Calculated properties

In experiments on MgZn2O3 (alloy, P63mc), the band gap is 3.99 eV (film, optical transmission). We ran mBJ on MgZn2O3 (magnesium zinc oxide) [I4/mmm] and found that its theoretical lowest direct band-gap energy E_dir is 4.891 eV.

When Cs3RbCu2AsP [Pm] is calculated with r2SCAN meta-GGA, the formation energy is -0.42 eV/atom.

We ran r2SCAN meta-GGA on Cs2Ag2ThS4 (cesium silver thorium sulfide) [C2/m] (remark: without LO-TO splitting) and found that its ω_max(Γ) is 283 cm-1.

When SnCs2Cl5I [I4mm] is calculated with r2SCAN+D3(BJ), the lowest optical phonon frequency at Γ (imaginary shown as negative) is 35.78 cm-1, the relative permittivity εr (electronic contribution, averaged over directions) is 3.035 and the direction-averaged n(0) is 1.742.

We ran HISS on MgScCu4 [F-43m] (on the lattice of MgYCu4) and found that its theoretical electronic band gap is 0.00 eV.

When BeTe (F-43m) is measured, the highest zone-centre phonon is 461 cm⁻¹ (film, Raman scattering). We ran DFT (PBEsol) on BeTe [F-43m] (-2.25% uniaxial strain along [110], other dimensions held) (remark: without LO-TO splitting) and found that its ω_max(Γ) is 492 cm-1.

We ran v2-sregTM on the Co-Al-Cu compound CoAl2Cu [P4/mmm] and found that its density of states within about 0.4 eV of the Fermi energy is 0.316 states/eV per atom, its spin polarization near the Fermi level is 2.49 % and its max. atomic spin moment ms is 0.672 μ_B.

We ran r2SCAN meta-GGA on Ga3In2P4Sb [Cm] (on the lattice of Ga3In2As4Sb) and found that its average nearest-neighbor distance is 2.494 Å and its ⟨dNN⟩ (P site, 4-fold coordination) is 2.529 Å.

We ran HSE06 hybrid DFT on the Pt-Au compound PtAu2 [C2/m] (-1.2% axial strain in the [100] direction) and found that its theoretical electronic band gap is 0.00 eV.

We ran PBEsol+D3(BJ) on In2GaAlO6 (indium gallium aluminum oxide) [P-6m2] and found that its hole effective mass (harmonic mean over directions) is 1.681 m_0.

When ZnAg2GeS2Se2 [Fmm2] is calculated with r2SCAN meta-GGA (remark: without LO-TO splitting), the ω_max(Γ) is 347 cm-1.

When the Mg-Sr-Zn compound MgSr2Zn [P4/mmm] is calculated with DFT (PBEsol), the formation energy is -0.10 eV/atom.